{"formula": "YZn2Ge", "sg": "P4/mmm, No. 123", "xc": "DFT-PBEsol", "electronic DOS in a window of about ±0.2 eV centered on the Fermi energy [states/eV per atom]": 0.287, "average v_F [10⁵ m/s]": 8.882, "Hill-averaged shear modulus G_H [GPa]": 53.67, "E_Hill [GPa]": 131.8, "elastic stiffness c11 [GPa]": 151.8, "elastic stiffness c12 [GPa]": 65.90}
{"formula": "CaInAlGe2", "sg": "P3m1, No. 156", "case": "on the lattice of SrInAlGe2", "xc": "r2SCAN+SOC", "electronic DOS in a window of about ±0.2 eV centered on the Fermi energy [states/eV per atom]": 0.067}
{"formula": "ordered Ta0.5Nb0.5Al2", "sg": "F-43m, No. 216", "xc": "DFT-HSE06", "electronic DOS in a window of about ±0.2 eV centered on the Fermi energy [states/eV per atom]": 0.533}
{"formula": "Zr2As", "sg": "I4/mmm, No. 139", "case": "at 16 GPa", "xc": "DFT (LDA)", "electronic DOS in a window of about ±0.2 eV centered on the Fermi energy [states/eV per atom]": 0.517}
{"formula": "SrIrZn2", "sg": "R3m", "case": "-1.5% biaxial strain in the (0001) plane", "xc": "SCAN", "electronic DOS in a window of about ±0.2 eV centered on the Fermi energy [states/eV per atom]": 0.474, "average v_F [10⁵ m/s]": 4.263}
{"formula": "Ca3Y", "sg": "Pm-3m", "xc": "WC", "electronic DOS in a window of about ±0.2 eV centered on the Fermi energy [states/eV per atom]": 2.128, "average v_F [10⁵ m/s]": 1.923}
{"formula": "LuCoPO", "sg": "P4/nmm", "case": "-1.5% biaxial strain in the (001) plane", "xc": "rMS-RPBEl", "electronic DOS in a window of about ±0.2 eV centered on the Fermi energy [states/eV per atom]": 0.246, "near-E_F spin polarization [%]": 40.08, "largest atomic spin magnetic moment [Bohr magnetons]": 0.454}
{"formula": "BaIr", "sg": "R-3m, No. 166", "case": "at 8 GPa", "xc": "vdW-DF", "electronic DOS in a window of about ±0.2 eV centered on the Fermi energy [states/eV per atom]": 0.633, "average v_F [10⁵ m/s]": 2.573, "largest atomic spin magnetic moment [Bohr magnetons]": 0.000}
{"formula": "ZrHfSe2Te2", "sg": "P2/m, No. 10", "case": "on the lattice of ZrTiSe2Te2", "xc": "rVV10", "electronic DOS in a window of about ±0.2 eV centered on the Fermi energy [states/eV per atom]": 0.219}
{"formula": "ordered Zr0.5Hf0.5Zn2", "sg": "F-43m, No. 216", "case": "on the lattice of ZrTiZn4", "xc": "WC", "electronic DOS in a window of about ±0.2 eV centered on the Fermi energy [states/eV per atom]": 1.181}
{"formula": "LaGa6Pd", "sg": "P4/mmm, No. 123", "xc": "optB88-vdW", "remark": "doubtful", "electronic DOS in a window of about ±0.2 eV centered on the Fermi energy [states/eV per atom]": 0.333}
{"formula": "WMo2Pt", "sg": "P4_2/mmc, No. 131", "xc": "SCAN+rVV10", "electronic DOS in a window of about ±0.2 eV centered on the Fermi energy [states/eV per atom]": 0.933}
{"formula": "AlB2-type ZrB2", "sg": "P6/mmm", "case": "+1% biaxial strain in the (10-10) plane, other dimensions held", "xc": "SCAN", "electronic DOS in a window of about ±0.2 eV centered on the Fermi energy [states/eV per atom]": 0.100, "strain energy [meV per atom]": 3.964, "direction-averaged in-plane stress σ_ip (positive for tension) [GPa]": 6.056}
{"formula": "ScIrCoIn", "sg": "F-43m, No. 216", "xc": "DFT-PBEsol", "electronic DOS in a window of about ±0.2 eV centered on the Fermi energy [states/eV per atom]": 0.391, "average v_F [10⁵ m/s]": 3.004, "Hill-averaged shear modulus G_H [GPa]": 74.75, "E_Hill [GPa]": 195.8, "elastic stiffness c11 [GPa]": 237.9, "elastic stiffness c12 [GPa]": 138.2}
{"formula": "VAu", "sg": "P4/mmm, No. 123", "case": "on the lattice of VPt", "xc": "HSE12s", "electronic DOS in a window of about ±0.2 eV centered on the Fermi energy [states/eV per atom]": 0.521, "average v_F [10⁵ m/s]": 4.938}
{"formula": "Ir4Ni", "sg": "Immm", "xc": "DFT-PBEsol", "electronic DOS in a window of about ±0.2 eV centered on the Fermi energy [states/eV per atom]": 1.135, "Hill-averaged shear modulus G_H [GPa]": 193.6, "E_Hill [GPa]": 491.9, "Poisson's ratio ν_H in the Hill approximation": 0.271, "longitudinal wave velocity of the polycrystalline aggregate [km s⁻¹]": 5.478, "S-wave velocity of the polycrystalline material [km s⁻¹]": 3.072}
{"formula": "Mg4RhCu", "sg": "I422, No. 97", "case": "+2.25% shear strain between [110] and [001]", "xc": "optB88-vdW", "electronic DOS in a window of about ±0.2 eV centered on the Fermi energy [states/eV per atom]": 0.242}
{"formula": "La4AsPBr4", "sg": "C2/m, No. 12", "xc": "HSE06+D3(BJ)", "electronic DOS in a window of about ±0.2 eV centered on the Fermi energy [states/eV per atom]": 0.261}
{"formula": "IrPd3Al4", "sg": "P4/mmm", "xc": "DFT-r2SCAN", "electronic DOS in a window of about ±0.2 eV centered on the Fermi energy [states/eV per atom]": 0.263}
{"formula": "Sr2Cr2OS2F2", "sg": "I4/mmm", "case": "at 12 GPa", "xc": "PBEsol+U", "electronic DOS in a window of about ±0.2 eV centered on the Fermi energy [states/eV per atom]": 0.136, "near-E_F spin polarization [%]": 100, "largest atomic spin magnetic moment [Bohr magnetons]": 3.771}
{"formula": "Ba2RuRhGe2", "sg": "P-4m2, No. 115", "xc": "DFT-PBEsol", "electronic DOS in a window of about ±0.2 eV centered on the Fermi energy [states/eV per atom]": 0.593}
{"formula": "In", "sg": "Cmcm, No. 63", "xc": "DFT-r2SCAN", "electronic DOS in a window of about ±0.2 eV centered on the Fermi energy [states/eV per atom]": 0.453, "Drude ħω_p (rms average over x, y and z) [eV]": 10.19, "orientationally averaged ρλ figure of merit [10⁻¹⁶ Ω m²]": 7.425, "total-energy difference E − E_I4/mmm [meV per atom]": 13.01, "lab value": "In (I4/mmm): plasma energy = 10.9 eV (unrestricted Drude plus two-Lorentz fit)"}
{"formula": "Ag3O", "sg": "P-31m, No. 162", "xc": "r2SCAN-L", "electronic DOS in a window of about ±0.2 eV centered on the Fermi energy [states/eV per atom]": 0.158}
{"formula": "rock-salt TaC", "sg": "Fm-3m, No. 225", "case": "-1.5% uniaxial strain along [111]", "xc": "DFT-PBEsol", "electronic DOS in a window of about ±0.2 eV centered on the Fermi energy [states/eV per atom]": 0.307, "average v_F [10⁵ m/s]": 9.580, "strain energy [meV per atom]": 3.314, "σ_uniaxial (tensile > 0) [GPa]": -6.576}
{"formula": "W2Mo4RuAg", "sg": "Pmmm, No. 47", "xc": "DFT-PBEsol", "electronic DOS in a window of about ±0.2 eV centered on the Fermi energy [states/eV per atom]": 1.076}
{"formula": "Nb2VMn3", "sg": "P4/mmm, No. 123", "xc": "DFT-HSE06", "electronic DOS in a window of about ±0.2 eV centered on the Fermi energy [states/eV per atom]": 0.227, "Hill-averaged shear modulus G_H [GPa]": 132.3, "E_Hill [GPa]": 335.8, "elastic stiffness c11 [GPa]": 496.9, "elastic stiffness c12 [GPa]": 108.2, "elastic stiffness c13 [GPa]": 117.8}
{"formula": "LiPdGa2", "sg": "Fm-3m, No. 225", "xc": "DFT-PBEsol", "electronic DOS in a window of about ±0.2 eV centered on the Fermi energy [states/eV per atom]": 0.229, "average v_F [10⁵ m/s]": 10.57, "Drude ħω_p (rms average over x, y and z) [eV]": 7.152, "orientationally averaged ρλ figure of merit [10⁻¹⁶ Ω m²]": 11.08}
{"formula": "Nb5Mo", "sg": "Cmmm", "xc": "DFT (LDA)", "electronic DOS in a window of about ±0.2 eV centered on the Fermi energy [states/eV per atom]": 1.232}
{"formula": "LaNiZn", "sg": "P4/nmm, No. 129", "case": "on the lattice of LaNiAl", "xc": "DFT-PBEsol", "electronic DOS in a window of about ±0.2 eV centered on the Fermi energy [states/eV per atom]": 1.065, "Drude ħω_p (rms average over x, y and z) [eV]": 4.307, "unscreened plasma energy in the basal plane [eV]": 4.046, "intraband plasma frequency ω_p (E ∥ c) [eV]": 4.786, "orientationally averaged ρλ figure of merit [10⁻¹⁶ Ω m²]": 9.589, "ρ_0λ within the basal plane [10⁻¹⁶ Ω m²]": 10.50}
{"formula": "Ti2CoH2", "sg": "I4/mmm, No. 139", "xc": "r2SCAN+SOC", "electronic DOS in a window of about ±0.2 eV centered on the Fermi energy [states/eV per atom]": 0.517, "largest atomic spin magnetic moment [Bohr magnetons]": 1.370, "magnitude of the largest atomic orbital magnetic moment [Bohr magnetons]": 0.040}
{"formula": "Ni7Ag", "sg": "Fm-3m, No. 225", "xc": "PBEsol+SOC", "remark": "doubtful", "electronic DOS in a window of about ±0.2 eV centered on the Fermi energy [states/eV per atom]": 1.534}
{"formula": "V2In3", "sg": "C2/m, No. 12", "xc": "DFT-HSE06", "electronic DOS in a window of about ±0.2 eV centered on the Fermi energy [states/eV per atom]": 0.348, "Hill-averaged shear modulus G_H [GPa]": 41.55, "E_Hill [GPa]": 107.8, "Poisson's ratio ν_H in the Hill approximation": 0.297, "longitudinal wave velocity of the polycrystalline aggregate [km s⁻¹]": 4.305, "S-wave velocity of the polycrystalline material [km s⁻¹]": 2.312}